Calculated properties

formula & space group & system & method & result & measured \\
\hline
potassium tetrahydridozincate & P2$_1$/m & H self-interstitial & r²SCAN+rVV10, against HSE06's band edges & donor level of interstitial hydrogen below the conduction-band minimum 1.94 eV; acceptor energy level E$_A$ measured from the top of the valence band 3.22 eV; trap depth of the deepest defect level, relative to the nearest band edge 1.94 eV & - \\
H-Si(NH)(O)-O-Si-Br dimer structure at +2% strain & - & - & DFT (PBE) & strain and steric energy 0.64 eV per dimer & - \\
ThIrP & P6$_3$/mmc & - & DFT (r2SCAN) & average volume per atom 20.0 A^3/atom & - \\
BaCu$_2$Ga & R$\bar{3}$m & - & DFT (PBE) & ΔE$_f$ -0.23 eV per atom & - \\
D022 TaPd$_3$ & I4/mmm & - & DFT (r2SCAN) & average volume per atom 15.2 A^3/atom & volume 15.01 Å³/atom (diffraction) \\
Zn$_3$S$_2$Cl$_2$ & Pmmm & - & DFT (r2SCAN) & average volume per atom 23.3 A^3/atom & - \\
Lu$_2$HgS$_4$ & P$\bar{1}$ & - & r²SCAN+rVV10 & theoretical density 6.57 g/cm^3; energy above the convex hull of competing phases 38 meV/atom; cohesive energy 4.88 eV per atom & - \\
Me2N–GeMe3 precursor at a temperature of 330 °C & - & - & B3LYP-D3(BJ) saddle energies with OrbMol vibrations in transition-state theory and a hole-coating simulation & log10 of the precursor exposure needed to coat the hole, in Pa·s 3.32 & - \\